Relaxed structures from a DFT study of B on In's site in InN (P63mc)

They can include metastable forms and reference structures, such as a clean host or a free molecule. Learned potentials proposed many of the starting structures, and made any amorphous part.

A periodic cell (BIn35N36, charge +1, atomic moments summing to 0.7 μB), relaxed in r2SCAN with forces of up to 0.98 eV/Å left:
72
Lattice="10.6423 0 0 5.3212 9.2165 0 0 0 11.4437" pbc="T T T"
N 11.023 1.925 0.8
N 3.579 2.014 2.078
N 10.791 1.958 2.108
N 7.115 2.067 2.116
N 5.293 5.135 2.131
N 8.867 5.08 2.115
N 12.387 5.081 2.109
N 7.134 8.181 2.067
N 10.674 8.172 2.137
N 14.203 8.23 2.112
In 5.357 1.008 2.8
In 8.848 1.031 2.845
In 3.535 4.062 2.798
In 7.066 4.109 2.829
In 8.896 7.14 2.789
In 12.45 7.143 2.797
In 5.341 7.192 2.796
In 1.921 0.936 2.906
In 10.628 4.111 2.864
N 1.839 0.988 5.031
N 5.364 1.014 4.975
N 8.916 1.036 5.002
N 3.553 4.072 4.979
N 7.098 4.098 4.995
N 10.662 4.055 5.015
N 8.902 7.146 4.964
N 12.465 7.146 4.979
N 5.346 7.185 4.976
In 3.6 2.035 5.707
In 10.717 2.006 5.714
In 7.124 2.051 5.686
In 5.316 5.13 5.657
In 8.881 5.106 5.68
In 12.436 5.106 5.7
In 7.137 8.157 5.706
In 10.681 8.175 5.657
In 14.216 8.197 5.7
N 5.291 5.133 7.837
N 10.678 8.168 7.833
N 3.594 2.024 7.872
N 10.758 1.974 7.882
N 7.134 2.053 7.863
N 8.875 5.083 7.852
N 12.393 5.093 7.892
N 7.137 8.151 7.868
N 14.202 8.229 7.896
In 5.373 0.993 8.539
In 10.623 4.021 8.52
In 3.546 4.072 8.545
In 7.064 4.111 8.524
In 8.921 7.132 8.541
In 5.336 7.173 8.544
In 1.874 0.955 8.646
In 8.925 1.075 8.552
In 12.441 7.154 8.563
N 5.369 0.999 10.713
N 10.431 3.756 10.715
N 3.487 4.029 10.719
N 6.995 4.158 10.69
N 8.927 7.134 10.715
N 12.487 7.134 10.745
N 5.352 7.255 10.72
N 9.078 1.392 10.758
B 10.131 2.375 11.185
In 7.163 8.3 11.338
In 3.469 1.944 11.355
In 7.061 2.136 11.399
In 12.319 4.992 11.393
In 8.782 5.107 11.397
In 5.236 5.171 11.41
In 10.696 8.166 11.416
In 14.26 8.341 11.401

A periodic cell (BIn35N36, charge +2, net moment 2 μB), relaxed in HSE06 with forces of up to 0.82 eV/Å left:
72
Lattice="10.6423 0 0 5.3212 9.2165 0 0 0 11.4437" pbc="T T T"
N 10.89 1.907 0.88
N 3.579 2.023 2.078
N 10.727 2.005 2.138
N 7.126 2.059 2.114
N 5.311 5.126 2.127
N 8.873 5.089 2.114
N 12.413 5.087 2.103
N 7.132 8.176 2.074
N 10.678 8.171 2.134
N 14.218 8.213 2.1
In 5.358 1.006 2.807
In 3.554 4.07 2.816
In 7.081 4.104 2.837
In 8.902 7.144 2.806
In 12.455 7.146 2.803
In 5.347 7.174 2.812
In 1.974 0.906 2.907
In 8.77 0.958 2.899
In 10.648 4.215 2.897
N 1.831 0.994 5.012
N 5.361 1.011 4.974
N 8.905 1.026 5.021
N 3.555 4.077 4.988
N 7.103 4.098 4.995
N 10.663 4.072 5.021
N 8.905 7.149 4.974
N 12.464 7.146 4.981
N 5.346 7.179 4.984
In 3.605 2.04 5.705
In 10.707 2.017 5.69
In 7.11 2.059 5.695
In 5.324 5.125 5.671
In 8.873 5.111 5.695
In 12.444 5.111 5.718
In 7.135 8.152 5.704
In 10.683 8.175 5.667
In 14.218 8.18 5.716
N 5.303 5.126 7.847
N 10.682 8.165 7.84
N 3.595 2.02 7.871
N 10.748 1.982 7.853
N 7.129 2.052 7.862
N 8.879 5.083 7.861
N 12.397 5.087 7.904
N 7.14 8.154 7.868
N 14.208 8.216 7.903
In 5.375 0.988 8.536
In 8.923 1.07 8.508
In 10.623 4.018 8.513
In 3.554 4.071 8.543
In 7.074 4.104 8.532
In 8.924 7.133 8.54
In 5.343 7.166 8.546
In 1.861 0.965 8.588
In 12.442 7.149 8.567
N 5.398 0.991 10.713
N 9.088 1.372 10.709
N 10.448 3.731 10.717
N 3.506 4.018 10.718
N 7.015 4.144 10.701
N 8.939 7.119 10.715
N 12.49 7.128 10.746
N 5.371 7.246 10.721
B 10.098 2.364 11.13
In 3.531 1.941 11.345
In 7.185 8.264 11.343
In 7.087 2.125 11.393
In 12.36 4.999 11.391
In 8.799 5.094 11.395
In 5.255 5.161 11.405
In 10.705 8.159 11.412
In 14.27 8.309 11.388

A periodic cell (BIn35N36, charge +2), relaxed in HSE06 with forces of up to 1.06 eV/Å left:
72
Lattice="10.6423 0 0 5.3212 9.2165 0 0 0 11.4437" pbc="T T T"
N 10.902 1.892 0.853
N 3.567 2.021 2.076
N 10.765 1.979 2.103
N 7.091 2.08 2.111
N 5.282 5.14 2.124
N 8.838 5.108 2.11
N 12.38 5.073 2.113
N 7.126 8.185 2.068
N 10.675 8.173 2.133
N 14.208 8.24 2.111
In 5.336 1.008 2.808
In 3.539 4.063 2.817
In 7.051 4.122 2.837
In 12.445 7.146 2.811
In 5.343 7.186 2.812
In 8.889 7.162 2.805
In 1.944 0.919 2.904
In 8.708 0.985 2.907
In 10.589 4.238 2.901
N 1.845 0.987 5.024
N 5.371 1.011 4.976
N 8.912 1.031 5.013
N 3.559 4.074 4.988
N 7.102 4.099 4.995
N 10.661 4.064 5.012
N 8.91 7.143 4.973
N 12.467 7.145 4.983
N 5.35 7.178 4.982
In 3.61 2.036 5.706
In 10.721 2.01 5.69
In 7.115 2.062 5.704
In 5.322 5.126 5.676
In 8.874 5.108 5.702
In 12.446 5.106 5.711
In 7.141 8.151 5.705
In 10.685 8.174 5.671
In 14.224 8.181 5.712
N 10.689 8.161 7.842
N 3.605 2.018 7.87
N 7.142 2.046 7.868
N 10.763 1.973 7.854
N 5.309 5.123 7.851
N 8.889 5.077 7.864
N 12.405 5.083 7.897
N 7.146 8.146 7.865
N 14.214 8.215 7.898
In 5.383 0.984 8.535
In 8.938 1.064 8.518
In 10.637 4.01 8.515
In 3.559 4.066 8.542
In 7.082 4.101 8.533
In 8.93 7.128 8.54
In 5.349 7.166 8.544
In 1.878 0.954 8.597
In 12.45 7.145 8.564
N 5.405 0.985 10.708
N 9.092 1.365 10.72
N 10.461 3.734 10.717
N 3.512 4.015 10.718
N 7.027 4.14 10.701
N 8.948 7.118 10.712
N 12.501 7.124 10.748
N 5.377 7.245 10.721
B 10.07 2.386 11.151
In 3.535 1.929 11.34
In 7.196 8.277 11.333
In 7.085 2.119 11.39
In 12.38 5.007 11.399
In 8.807 5.1 11.391
In 5.267 5.157 11.401
In 10.71 8.156 11.41
In 14.275 8.291 11.397

A periodic cell (BIn35N36, charge +4), relaxed in DD-RSH-CAM with forces of up to 0.34 eV/Å left:
72
Lattice="10.6423 0 0 5.3212 9.2165 0 0 0 11.4437" pbc="T T T"
In 3.832 2.176 0.086
In 7.129 7.902 0.09
N 11.086 1.778 0.679
N 10.966 1.896 1.891
N 7.105 2.077 2.1
N 5.289 5.134 2.13
N 8.844 5.096 2.098
N 12.393 5.074 2.109
N 14.214 8.224 2.106
N 3.623 2.037 2.171
N 7.14 8.127 2.18
N 10.676 8.171 2.15
In 7.062 4.115 2.848
In 12.444 7.139 2.823
In 1.998 0.89 2.935
In 5.389 0.986 2.86
In 8.704 0.96 2.887
In 3.538 4.108 2.871
In 10.604 4.213 2.856
In 8.937 7.118 2.859
In 5.305 7.162 2.87
N 5.379 1.005 5.008
N 8.884 1.022 4.986
N 3.549 4.102 5.017
N 7.095 4.101 5.003
N 10.652 4.091 4.973
N 8.918 7.136 5.009
N 5.322 7.17 5.016
N 12.456 7.152 4.992
N 1.834 0.993 5.069
In 10.655 2.05 5.602
In 3.641 2.068 5.667
In 7.114 2.071 5.717
In 5.324 5.122 5.702
In 8.868 5.099 5.712
In 12.423 5.12 5.72
In 7.129 8.106 5.664
In 10.685 8.173 5.7
In 14.2 8.186 5.727
N 10.657 2.038 7.775
N 3.591 2.043 7.868
N 7.108 2.058 7.883
N 5.292 5.13 7.868
N 8.862 5.098 7.879
N 12.381 5.099 7.906
N 7.118 8.146 7.864
N 10.662 8.176 7.87
N 14.19 8.226 7.911
In 1.797 1.004 8.1
In 5.357 0.995 8.537
In 8.898 1.07 8.515
In 10.613 4.045 8.518
In 3.533 4.095 8.529
In 7.062 4.112 8.54
In 8.907 7.146 8.537
In 5.315 7.172 8.533
In 12.425 7.16 8.572
N 5.392 1.001 10.723
N 9.107 1.376 10.722
N 10.469 3.73 10.73
N 3.499 4.072 10.709
N 7.012 4.151 10.712
N 8.923 7.135 10.722
N 5.326 7.229 10.71
N 12.47 7.145 10.753
B 10.128 2.359 11.097
In 7.14 2.129 11.387
In 12.357 5.031 11.405
In 8.822 5.059 11.388
In 5.253 5.166 11.413
In 10.695 8.168 11.44
In 14.246 8.299 11.399

A periodic cell (BIn35N36, charge +3, net moment 1 μB), relaxed in DD-RSH-CAM with forces of up to 0.20 eV/Å left:
72
Lattice="10.6423 0 0 5.3212 9.2165 0 0 0 11.4437" pbc="T T T"
N 10.867 1.908 0.819
N 10.827 1.992 1.978
N 3.578 2.037 2.081
N 7.103 2.074 2.107
N 5.299 5.133 2.129
N 8.849 5.102 2.105
N 12.401 5.078 2.099
N 7.121 8.172 2.075
N 10.676 8.173 2.136
N 14.216 8.22 2.097
In 5.338 1.012 2.807
In 3.554 4.075 2.831
In 7.066 4.114 2.846
In 12.448 7.143 2.806
In 5.344 7.171 2.826
In 8.889 7.157 2.805
In 2.055 0.858 2.939
In 8.594 0.888 2.97
In 10.615 4.371 2.957
N 1.831 0.995 5.024
N 5.362 1.014 4.972
N 8.888 1.023 5.037
N 3.554 4.084 4.995
N 7.099 4.102 4.999
N 10.657 4.088 5.035
N 8.904 7.15 4.97
N 5.34 7.178 4.989
N 12.461 7.15 4.979
In 10.698 2.024 5.661
In 3.611 2.051 5.706
In 7.091 2.075 5.722
In 5.322 5.127 5.686
In 8.853 5.122 5.719
In 12.454 5.119 5.733
In 7.13 8.142 5.705
In 10.679 8.179 5.671
In 14.219 8.166 5.735
N 10.731 1.993 7.822
N 10.679 8.168 7.842
N 3.594 2.026 7.87
N 7.121 2.055 7.877
N 5.304 5.126 7.858
N 8.873 5.091 7.873
N 12.404 5.092 7.909
N 7.136 8.152 7.867
N 14.207 8.211 7.911
In 1.847 0.974 8.508
In 5.368 0.987 8.539
In 8.919 1.065 8.489
In 10.628 4.027 8.49
In 3.556 4.074 8.548
In 7.073 4.108 8.543
In 8.923 7.141 8.543
In 5.344 7.166 8.551
In 12.436 7.154 8.564
N 5.401 0.989 10.713
N 9.085 1.378 10.69
N 10.451 3.732 10.69
N 3.518 4.017 10.723
N 7.028 4.141 10.712
N 8.945 7.121 10.716
N 12.49 7.133 10.746
N 5.38 7.242 10.726
B 10.041 2.402 11.044
In 3.547 1.938 11.342
In 7.196 8.26 11.339
In 7.085 2.12 11.382
In 12.403 5.028 11.387
In 8.808 5.101 11.385
In 5.273 5.155 11.408
In 10.703 8.162 11.412
In 14.27 8.265 11.384

A periodic cell (BIn35N36, charge +2), relaxed in DD-RSH-CAM with forces of up to 1.26 eV/Å left:
72
Lattice="10.6423 0 0 5.3212 9.2165 0 0 0 11.4437" pbc="T T T"
N 10.894 1.859 0.807
N 10.832 1.968 2.046
N 3.583 2.024 2.077
N 7.1 2.08 2.114
N 5.286 5.138 2.128
N 8.841 5.102 2.112
N 12.38 5.069 2.115
N 7.133 8.168 2.07
N 10.678 8.171 2.138
N 14.21 8.236 2.111
In 5.346 1.006 2.811
In 3.54 4.066 2.818
In 7.055 4.121 2.842
In 12.446 7.139 2.809
In 5.343 7.184 2.813
In 8.898 7.15 2.808
In 1.969 0.901 2.9
In 8.71 0.975 2.91
In 10.591 4.208 2.89
N 1.846 0.988 5.015
N 5.372 1.01 4.979
N 8.913 1.031 5.016
N 3.558 4.075 4.99
N 7.103 4.1 5
N 10.662 4.064 5.012
N 8.913 7.144 4.976
N 12.469 7.144 4.982
N 5.35 7.181 4.984
In 3.611 2.037 5.708
In 10.723 2.012 5.693
In 7.115 2.064 5.704
In 5.322 5.128 5.675
In 8.877 5.108 5.701
In 12.444 5.106 5.711
In 7.142 8.151 5.707
In 10.688 8.174 5.67
In 14.223 8.179 5.715
N 5.306 5.127 7.85
N 10.688 8.162 7.841
N 3.606 2.021 7.872
N 7.141 2.05 7.869
N 10.757 1.976 7.855
N 8.888 5.077 7.866
N 12.4 5.084 7.9
N 7.145 8.146 7.867
N 14.21 8.219 7.902
In 5.384 0.985 8.534
In 8.935 1.068 8.519
In 10.633 4.01 8.518
In 3.556 4.071 8.541
In 7.078 4.106 8.533
In 8.93 7.129 8.539
In 5.346 7.168 8.545
In 1.874 0.957 8.592
In 12.448 7.146 8.566
N 5.407 0.987 10.709
N 9.077 1.379 10.729
N 10.454 3.735 10.729
N 3.504 4.026 10.718
N 7.012 4.151 10.701
N 8.945 7.119 10.713
N 5.363 7.252 10.722
N 12.493 7.129 10.75
B 10.068 2.39 11.15
In 3.553 1.95 11.345
In 7.184 8.257 11.342
In 7.078 2.133 11.393
In 12.363 5.007 11.401
In 8.793 5.102 11.396
In 5.253 5.167 11.406
In 10.705 8.159 11.415
In 14.266 8.31 11.396

A periodic cell (BIn35N36, charge +1, net moment 1 μB), relaxed in DD-RSH-CAM:
72
Lattice="10.6423 0 0 5.3212 9.2165 0 0 0 11.4437" pbc="T T T"
B 11.166 2.338 0.183
N 10.808 2.127 1.651
N 3.599 2.065 2.137
N 7.129 2.056 2.113
N 5.364 5.127 2.132
N 8.906 5.112 2.134
N 12.473 5.129 2.136
N 7.121 8.202 2.134
N 10.661 8.185 2.134
N 14.229 8.19 2.112
In 8.96 1.059 2.639
In 1.803 1.047 2.738
In 10.692 4.083 2.74
In 5.352 1.012 2.828
In 3.595 4.106 2.849
In 7.13 4.101 2.837
In 5.358 7.17 2.837
In 8.887 7.162 2.833
In 12.436 7.174 2.828
N 1.779 1.035 4.92
N 8.914 1.034 4.851
N 10.669 4.069 4.921
N 5.326 1.017 4.994
N 3.575 4.096 5.018
N 7.134 4.103 5.002
N 5.36 7.174 5.002
N 8.876 7.156 5.015
N 12.426 7.151 4.994
In 7.122 2.038 5.62
In 10.656 2.04 5.648
In 14.207 8.197 5.617
In 3.543 2.041 5.688
In 5.354 5.124 5.689
In 8.922 5.101 5.704
In 12.421 5.096 5.688
In 7.119 8.224 5.703
In 10.654 8.184 5.688
N 7.059 2.026 7.798
N 10.591 2 7.816
N 14.168 8.144 7.795
N 3.487 2.027 7.883
N 5.344 5.115 7.857
N 8.93 5.069 7.916
N 12.384 5.052 7.883
N 7.098 8.243 7.915
N 10.627 8.166 7.86
In 8.82 0.977 8.445
In 5.286 1.002 8.518
In 3.567 4.09 8.534
In 7.111 4.066 8.519
In 12.395 7.122 8.517
In 5.317 7.17 8.519
In 8.859 7.145 8.571
In 1.691 1.079 8.651
In 10.665 3.971 8.651
N 8.509 0.799 10.575
N 5.228 0.998 10.703
N 3.612 4.117 10.706
N 7.133 4.077 10.696
N 12.36 7.076 10.701
N 5.336 7.185 10.696
N 8.829 7.13 10.752
N 1.468 1.343 10.923
N 10.781 3.647 10.922
In 3.523 2.099 11.427
In 6.985 2.065 11.406
In 8.922 5.011 11.435
In 5.383 5.14 11.403
In 12.462 5.051 11.426
In 14.161 8.063 11.405
In 10.615 8.161 11.409
In 7.038 8.27 11.435

A periodic cell (BIn35N36), relaxed in DD-RSH-CAM with forces of up to 0.12 eV/Å left:
72
Lattice="10.6423 0 0 5.3212 9.2165 0 0 0 11.4437" pbc="T T T"
B 11.133 2.319 0.171
N 10.813 2.13 1.667
N 3.603 2.065 2.143
N 7.122 2.053 2.098
N 5.363 5.125 2.133
N 8.904 5.106 2.131
N 12.475 5.13 2.142
N 7.116 8.203 2.129
N 10.657 8.182 2.131
N 14.223 8.184 2.099
In 8.96 1.059 2.587
In 1.802 1.051 2.732
In 10.695 4.082 2.735
In 5.362 1.013 2.817
In 3.596 4.105 2.849
In 7.127 4.086 2.824
In 5.344 7.173 2.824
In 8.882 7.159 2.821
In 12.443 7.18 2.818
N 8.916 1.034 4.823
N 1.774 1.035 4.919
N 10.667 4.064 4.92
N 5.329 1.015 4.991
N 3.574 4.094 5.021
N 7.132 4.096 4.997
N 5.354 7.175 4.996
N 8.871 7.152 5.009
N 12.427 7.152 4.992
In 7.135 2.026 5.63
In 14.205 8.213 5.628
In 3.543 2.035 5.686
In 10.642 2.03 5.66
In 5.356 5.124 5.685
In 8.918 5.095 5.702
In 12.417 5.097 5.688
In 7.112 8.222 5.7
In 10.652 8.182 5.684
N 7.061 2.018 7.801
N 10.577 1.992 7.819
N 14.162 8.152 7.8
N 3.482 2.023 7.88
N 5.339 5.114 7.853
N 8.924 5.067 7.915
N 12.377 5.051 7.881
N 7.092 8.241 7.913
N 10.62 8.162 7.856
In 5.286 1.002 8.527
In 3.561 4.087 8.534
In 7.104 4.056 8.526
In 12.394 7.125 8.527
In 5.305 7.171 8.526
In 8.808 0.973 8.587
In 8.852 7.143 8.575
In 1.677 1.083 8.658
In 10.659 3.957 8.657
N 8.726 0.925 10.683
N 5.21 0.994 10.703
N 3.61 4.117 10.704
N 7.122 4.063 10.698
N 12.35 7.065 10.703
N 5.321 7.184 10.699
N 8.819 7.123 10.755
N 1.482 1.346 10.928
N 10.786 3.659 10.927
In 7.066 1.994 11.355
In 3.523 2.098 11.426
In 8.914 4.992 11.426
In 5.38 5.139 11.397
In 12.461 5.052 11.426
In 10.614 8.16 11.397
In 14.144 8.172 11.358
In 7.02 8.275 11.425

A periodic cell (BIn35N36), relaxed in DD-RSH-CAM:
72
Lattice="10.6423 0 0 5.3212 9.2165 0 0 0 11.4437" pbc="T T T"
B 10.639 2.05 0.023
N 10.643 2.045 1.685
N 3.549 2.051 2.15
N 8.866 5.114 2.147
N 7.092 8.187 2.146
N 14.196 8.187 2.15
N 7.098 2.051 2.15
N 5.323 5.118 2.171
N 12.421 5.113 2.15
N 10.644 8.19 2.17
In 1.721 1.053 2.706
In 8.924 1.052 2.71
In 10.643 4.03 2.709
In 5.322 1.026 2.846
In 8.866 7.164 2.844
In 12.421 7.163 2.846
In 3.548 4.093 2.864
In 7.099 4.094 2.863
In 5.324 7.168 2.862
N 1.763 1.038 4.914
N 8.896 1.038 4.917
N 10.651 4.076 4.915
N 5.33 1.036 5.031
N 3.548 4.095 5.04
N 7.112 4.095 5.039
N 5.33 7.181 5.038
N 8.871 7.168 5.03
N 12.432 7.167 5.032
In 3.526 2.034 5.71
In 7.132 2.035 5.711
In 10.651 2.051 5.667
In 5.33 5.124 5.713
In 8.907 5.108 5.71
In 12.395 5.107 5.71
In 7.105 8.23 5.709
In 10.651 8.196 5.715
In 14.198 8.229 5.71
N 10.644 2.043 7.812
N 3.513 2.022 7.913
N 7.135 2.022 7.915
N 5.323 5.118 7.882
N 8.91 5.097 7.912
N 12.38 5.097 7.913
N 7.099 8.234 7.91
N 10.645 8.19 7.891
N 14.19 8.234 7.913
In 5.323 1.024 8.585
In 3.543 4.091 8.56
In 7.103 4.091 8.561
In 5.324 7.174 8.561
In 8.868 7.165 8.584
In 12.42 7.165 8.585
In 1.7 1.066 8.677
In 8.947 1.066 8.678
In 10.645 4.003 8.675
N 3.562 4.104 10.729
N 7.101 4.105 10.731
N 5.333 7.168 10.731
N 5.33 1.05 10.767
N 8.861 7.162 10.767
N 12.444 7.16 10.767
N 9.245 1.244 10.902
N 1.412 1.254 10.897
N 10.66 3.66 10.897
In 3.458 2.074 11.431
In 7.196 2.074 11.432
In 8.91 5.034 11.429
In 12.395 5.028 11.432
In 5.331 5.126 11.437
In 10.653 8.197 11.44
In 7.042 8.272 11.428
In 14.263 8.267 11.431

A periodic cell (BIn35N36, charge +2, net moment 2 μB), relaxed in DD-RSH-CAM with forces of up to 0.71 eV/Å left:
72
Lattice="10.6423 0 0 5.3212 9.2165 0 0 0 11.4437" pbc="T T T"
N 10.863 1.924 0.904
N 3.579 2.026 2.086
N 7.122 2.057 2.116
N 5.311 5.124 2.126
N 8.873 5.091 2.117
N 12.414 5.088 2.103
N 7.129 8.174 2.081
N 10.676 8.172 2.131
N 14.216 8.21 2.1
N 10.7 2.019 2.157
In 5.355 1.005 2.81
In 3.555 4.073 2.821
In 7.082 4.102 2.838
In 8.902 7.146 2.808
In 12.451 7.147 2.803
In 5.344 7.17 2.816
In 1.963 0.911 2.895
In 8.762 0.953 2.901
In 10.649 4.221 2.898
N 1.829 0.995 5.008
N 5.364 1.01 4.976
N 8.9 1.024 5.02
N 3.557 4.082 4.992
N 7.104 4.098 4.996
N 10.664 4.077 5.02
N 8.907 7.148 4.975
N 12.463 7.148 4.982
N 5.343 7.176 4.986
In 3.606 2.042 5.694
In 10.701 2.021 5.675
In 7.111 2.059 5.697
In 5.326 5.124 5.678
In 8.874 5.111 5.697
In 12.444 5.113 5.718
In 7.134 8.15 5.692
In 10.682 8.175 5.671
In 14.217 8.18 5.716
N 10.741 1.986 7.837
N 10.68 8.166 7.844
N 3.595 2.021 7.862
N 7.128 2.05 7.864
N 5.304 5.124 7.854
N 8.88 5.083 7.862
N 12.399 5.087 7.905
N 7.139 8.152 7.858
N 14.208 8.215 7.903
In 1.856 0.967 8.55
In 5.373 0.989 8.535
In 8.924 1.069 8.512
In 10.626 4.017 8.515
In 3.553 4.07 8.542
In 7.077 4.103 8.535
In 8.922 7.133 8.539
In 5.344 7.168 8.543
In 12.441 7.15 8.567
N 5.401 0.992 10.712
N 9.091 1.372 10.707
N 10.45 3.729 10.713
N 3.515 4.018 10.718
N 7.025 4.14 10.705
N 8.941 7.115 10.714
N 12.492 7.129 10.745
N 5.375 7.24 10.72
B 10.09 2.37 11.132
In 3.548 1.946 11.354
In 7.096 2.118 11.393
In 12.376 5.003 11.393
In 8.811 5.089 11.396
In 5.266 5.156 11.404
In 7.189 8.248 11.35
In 10.705 8.158 11.409
In 14.276 8.294 11.39

A periodic cell (BIn35N36, charge +1, net moment 1 μB), relaxed in HSE06 with forces of up to 0.13 eV/Å left:
72
Lattice="10.6423 0 0 5.3212 9.2165 0 0 0 11.4437" pbc="T T T"
B 10.63 1.453 0.177
N 10.63 1.864 1.651
N 3.522 2.014 2.136
N 7.09 2.014 2.136
N 5.304 5.072 2.129
N 8.843 5.086 2.108
N 12.406 5.082 2.111
N 7.072 8.133 2.135
N 14.177 8.133 2.136
N 10.626 8.174 2.132
In 10.623 4.001 2.637
In 1.736 0.982 2.74
In 8.876 0.982 2.74
In 5.306 1.004 2.837
In 3.532 4.059 2.837
In 7.076 4.059 2.836
In 5.304 7.115 2.846
In 8.861 7.145 2.828
In 12.388 7.142 2.829
N 10.63 4.057 4.845
N 1.738 1.021 4.918
N 8.881 1.02 4.92
N 5.31 1.033 5.018
N 3.535 4.065 5.003
N 7.084 4.066 5.002
N 5.31 7.15 5.014
N 8.851 7.175 4.994
N 12.411 7.173 4.994
In 8.868 5.109 5.62
In 12.392 5.107 5.62
In 3.504 2.018 5.705
In 7.116 2.018 5.706
In 10.631 2.049 5.652
In 5.31 5.096 5.687
In 7.073 8.206 5.687
In 10.631 8.193 5.687
In 14.188 8.206 5.687
N 10.624 2.107 7.818
N 8.837 5.157 7.799
N 12.41 5.155 7.799
N 3.47 2.01 7.915
N 7.138 2.01 7.918
N 5.303 5.095 7.855
N 7.05 8.248 7.879
N 10.624 8.212 7.859
N 14.198 8.246 7.881
In 3.51 4.089 8.518
In 7.095 4.091 8.519
In 10.623 4.149 8.452
In 5.304 7.147 8.533
In 8.835 7.205 8.519
In 12.412 7.203 8.518
In 5.303 1.038 8.571
In 1.651 1.058 8.658
In 8.956 1.056 8.657
N 10.628 4.528 10.575
N 3.512 4.077 10.694
N 7.109 4.08 10.695
N 5.31 7.104 10.704
N 8.818 7.277 10.7
N 12.442 7.271 10.701
N 5.309 1.088 10.751
N 1.325 1.139 10.927
N 9.288 1.135 10.926
In 3.425 2.062 11.436
In 7.192 2.064 11.437
In 5.309 5.061 11.401
In 8.775 5.222 11.404
In 12.485 5.214 11.405
In 7.011 8.196 11.426
In 10.63 8.241 11.409
In 14.249 8.193 11.426

A periodic cell (BIn35N36, charge +4), relaxed in r2SCAN with forces of up to 0.95 eV/Å left:
72
Lattice="10.6423 0 0 5.3212 9.2165 0 0 0 11.4437" pbc="T T T"
In 3.786 2.145 0.067
In 7.132 7.961 0.071
N 11.086 1.775 0.68
N 10.968 1.895 1.896
N 7.109 2.08 2.093
N 5.285 5.136 2.127
N 8.845 5.094 2.09
N 12.388 5.067 2.109
N 10.681 8.17 2.147
N 14.218 8.23 2.104
N 3.619 2.031 2.169
N 7.143 8.134 2.177
In 7.058 4.119 2.839
In 12.449 7.136 2.82
In 5.392 0.985 2.856
In 8.718 0.972 2.885
In 3.537 4.104 2.865
In 10.598 4.191 2.856
In 8.941 7.117 2.855
In 5.309 7.164 2.862
In 1.998 0.888 2.958
N 5.38 1.005 5.006
N 8.888 1.023 4.989
N 3.547 4.099 5.014
N 7.094 4.103 4.996
N 10.652 4.088 4.977
N 8.919 7.136 5.007
N 5.325 7.172 5.012
N 12.458 7.151 4.989
N 1.837 0.991 5.095
In 10.659 2.049 5.616
In 3.644 2.068 5.679
In 7.116 2.073 5.715
In 5.322 5.123 5.699
In 8.868 5.098 5.71
In 12.422 5.119 5.718
In 7.131 8.103 5.675
In 10.686 8.173 5.699
In 14.202 8.186 5.724
N 10.66 2.037 7.79
N 3.594 2.044 7.88
N 7.107 2.058 7.882
N 5.291 5.13 7.864
N 8.86 5.098 7.878
N 12.383 5.101 7.902
N 7.118 8.143 7.876
N 10.664 8.175 7.866
N 14.19 8.223 7.907
In 1.8 1.002 8.155
In 5.358 0.992 8.54
In 8.896 1.065 8.512
In 3.533 4.096 8.532
In 7.06 4.113 8.54
In 10.616 4.051 8.516
In 8.91 7.146 8.54
In 5.314 7.17 8.535
In 12.426 7.159 8.571
N 5.385 0.994 10.721
N 9.108 1.374 10.718
N 10.47 3.729 10.726
N 3.491 4.068 10.708
N 7.01 4.152 10.709
N 8.924 7.146 10.72
N 5.327 7.236 10.71
N 12.477 7.14 10.751
B 10.134 2.354 11.092
In 7.131 2.125 11.379
In 12.348 5.029 11.402
In 8.822 5.07 11.38
In 5.247 5.169 11.409
In 10.699 8.164 11.437
In 14.243 8.307 11.395

A periodic cell (BIn35N36, charge +1, atomic moments summing to 0.7 μB), relaxed in r2SCAN with forces of up to 0.24 eV/Å left:
72
Lattice="10.6423 0 0 5.3212 9.2165 0 0 0 11.4437" pbc="T T T"
B 10.657 1.48 0.167
N 10.659 1.885 1.637
N 3.552 2.018 2.134
N 7.117 2.018 2.134
N 5.333 5.077 2.134
N 8.869 5.09 2.11
N 12.437 5.087 2.115
N 7.101 8.14 2.132
N 14.204 8.142 2.136
N 10.654 8.175 2.135
In 10.651 3.991 2.621
In 1.762 0.991 2.737
In 8.908 0.994 2.74
In 5.334 1.007 2.836
In 3.56 4.061 2.841
In 7.105 4.062 2.84
In 5.331 7.122 2.846
In 8.888 7.144 2.829
In 12.416 7.143 2.832
N 10.661 4.054 4.832
N 1.768 1.021 4.913
N 8.908 1.02 4.917
N 5.339 1.035 5.018
N 3.564 4.066 5.008
N 7.114 4.066 5.007
N 5.338 7.154 5.015
N 8.88 7.174 4.997
N 12.441 7.173 5
In 10.66 2.049 5.649
In 8.907 5.104 5.616
In 12.414 5.102 5.619
In 3.531 2.017 5.707
In 7.145 2.019 5.709
In 5.339 5.099 5.688
In 7.103 8.209 5.689
In 10.66 8.195 5.687
In 14.217 8.208 5.692
N 10.658 2.099 7.809
N 8.877 5.15 7.799
N 12.434 5.15 7.802
N 3.502 2.009 7.915
N 7.171 2.008 7.919
N 5.334 5.097 7.856
N 7.083 8.246 7.88
N 10.655 8.213 7.858
N 14.227 8.248 7.885
In 3.541 4.09 8.517
In 7.128 4.092 8.516
In 10.654 4.132 8.476
In 5.334 7.148 8.535
In 8.869 7.198 8.514
In 12.44 7.199 8.514
In 5.335 1.038 8.573
In 1.686 1.056 8.666
In 8.988 1.058 8.665
N 10.658 4.453 10.608
N 3.545 4.077 10.691
N 7.133 4.08 10.69
N 5.338 7.108 10.707
N 8.852 7.269 10.696
N 12.467 7.266 10.698
N 5.337 1.089 10.753
N 1.352 1.155 10.923
N 9.323 1.153 10.924
In 3.446 2.059 11.429
In 7.226 2.061 11.429
In 5.339 5.061 11.404
In 8.81 5.21 11.402
In 12.508 5.204 11.405
In 7.046 8.2 11.421
In 10.657 8.239 11.41
In 14.273 8.198 11.424
